Mg2Cd3S2Te3 [R3m]
functional: DFT (r2SCAN)
conduction-band effective mass: 0.19 m0

A7 P [R-3m], -1% biaxial strain in the (0001) plane
functional: HSE06+D3(BJ)
computed energy gap: 0.00 eV
lab value: unstrained P (black phosphorus, Cmce): band gap = 0.3 eV (direct)

WNi4Al [F-43m]
functional: DFT-PBEsol
remark: without LO-TO splitting
ω$_{max}$(Γ): 453 1/cm

Fe3Co4Ge2 [P-3m1]
functional: DFT-PBEsol
mean density of states in a window of roughly ±0.2 eV centred on E$_{F}$: 0.636 states/eV per atom
degree of spin polarisation around E$_{F}$: -30.03 %
largest on-site spin moment: 2.781 μ_B

C$_{3}$S$_{8}$ [P-1]
functional: r2SCAN+D3(BJ)
lowest zone-centre optic mode frequency (negative when imaginary): 37.93 1/cm

copper(II) telluride [P4/nmm]
functional: hybrid DFT (HSE06)
computed energy gap: 0.00 eV

lanthanum hafnium oxide [C2/m]
functional: DFT (r2SCAN)
remark: doubtful
directional harmonic mean hole mass ⟨1/m$_{h}$*⟩⁻¹: 1.770 m0

corundum-type gallia
functional: rSCAN
directional harmonic mean hole mass ⟨1/m$_{h}$*⟩⁻¹: 1.373 m0

B20 CrGe [P213], -3% biaxial strain in the (001) plane
functional: rSCAN
computed energy gap: 0.00 eV

Ru3Ga [Fm-3m]
functional: LDA (VWN)
magnetization M: 0.24 μ_B/atom

CoPtNi$_{6}$ [P-6m2]
functional: DFT-PBEsol
volume per atom: 11.1 Å³/atom

zinc-blende Si$_{0.5}$Ge$_{0.5}$
functional: GFN1-xTB (tight binding)
volume per atom: 23.1 Å³/atom

Hf5Mo4Fe [P4/mmm]
functional: DFT (r2SCAN)
volume per atom: 17.5 Å³/atom

C$_{20}$H$_{18}$ [C2], under 4.5 GPa
functional: PBE0
computed minimum vertical band gap: 4.678 eV

C$_{4}$H$_{10}$N$_{2}$O$_{4}$ [P2$_{1}$2$_{1}$2$_{1}$], -1% biaxial strain parallel to (001)
functional: HSE06+D3
cell length a: 5.543 angstrom
unit cell dimension b: 9.431 angstrom
c-axis lattice parameter: 11.81 angstrom
density: 1.615 g/cm3
⟨d$_{NN}$⟩: 1.092 angstrom
minimum first-shell coordination distance d$_{min}$ of H: 0.976 angstrom
lab value: C4H10N2O4 (P212121): a = 5.593, b = 9.827, c = 11.808 Å (diffraction, on the paper's own axes)

ZnTe [F-43m], +3.38% shear strain between [110] and [001]
functional: DD-PBE0
computed minimum vertical band gap: 1.710 eV
lab value: unstrained ZnTe (F-43m): band gap = 2.26 eV

RbTiPO$_{5}$ [Pna2$_{1}$], under 5 GPa
functional: TASK
remark: doubtful
directional harmonic mean hole mass ⟨1/m$_{h}$*⟩⁻¹: 1.816 m0

V2CSb [P63/mmc], on the lattice of Ti2CSb
functional: PET-OMat-S (machine-learned potential)
single-crystal elastic constant C44: 6.37 GPa
VRH Poisson's ratio: 0.365

CrGa2 [P6/mmm]
functional: PBEsol+SOC
computed energy gap: 0.00 eV

W2AlInS8 [Cm]
functional: PET-OMAD-S (machine-learned potential)
G$_{H}$: 33.77 GPa
Young's modulus E in the Hill approximation: 84.15 GPa
VRH Poisson's ratio: 0.246
aggregate compressional wave velocity V$_{P}$: 4.239 km s⁻¹
v$_{t}$ (polycrystal): 2.461 km s⁻¹
elastic Debye temperature θ$_{D}$: 304.6 K

Sr$_{2}$PtNiO$_{6}$ [R-3]
functional: DFT (r2SCAN)
volume per atom: 11.8 Å³/atom

CoCu [R-3m], under 10 GPa
functional: LAK
magnetization M: 0.90 μ_B/atom

Gd$_{3}$Te$_{2}$F$_{4}$ [I4/mmm]
functional: DFT (r2SCAN)
ΔE$_{f}$: -3.10 eV atom⁻¹

BeZnSeTe [Pmm2], (010) plane strained biaxially by -3%, remaining dimensions unchanged
functional: MACE-MPA-0 (machine-learned potential)
strain energy: 20.03 meV atom⁻¹
average in-plane normal stress (+ tensile, − compressive): -4.818 GPa

PdNi2Ag2In [P3m1]
functional: SevenNet-l3i5 (machine-learned potential)
single-crystal elastic constant C11: 198.1 GPa
single-crystal elastic constant C12: 119.5 GPa
single-crystal elastic constant C13: 84.78 GPa
single-crystal elastic constant C33: 196.4 GPa
single-crystal elastic constant C44: 18.41 GPa

MgVRh$_{2}$ [Fm-3m]
functional: DFT (r2SCAN)
single-crystal elastic constant C12: 175.1 GPa
single-crystal elastic constant C44: 60.01 GPa
largest on-site spin moment: 0.852 μ_B
VRH Poisson's ratio: 0.415
aggregate compressional wave velocity V$_{P}$: 5.233 km s⁻¹
v$_{t}$ (polycrystal): 1.998 km s⁻¹

TaMnSe$_{5}$ [P2$_{1}$/m], +0.75% strain applied along the [010] axis
functional: PBEsol+DMFT
remark: not the ground state
computed energy gap: 0.00 eV

TaSnSi$_{6}$C$_{4}$Ge$_{4}$ [Amm2]
functional: DFT-PBEsol
volume per atom: 15.8 Å³/atom

alpha-Ta2C [P-3m1], -4.5% biaxial strain in the (10-10) plane, other dimensions held
functional: MACE-MPA-0 (machine-learned potential)
strain energy: 149.4 meV atom⁻¹
average in-plane normal stress (+ tensile, − compressive): -43.48 GPa

C$_{14}$H$_{20}$AgF$_{12}$N$_{2}$O$_{2}$ [P2/c]
functional: r2SCAN+D4
remark: doubtful: the cells may be in different spin or electronic states, so their differences needn't come from the stated change
computed energy gap: 0.00 eV

FeMn [Pmma]
functional: PBEsol+SOC
remark: doubtful
mean density of states in a window of roughly ±0.2 eV centred on E$_{F}$: 1.188 states/eV per atom

Zn$_{7}$S$_{2}$Se$_{2}$Te$_{3}$ [R3m]
functional: DFT (r2SCAN)
computed energy gap: 0.82 eV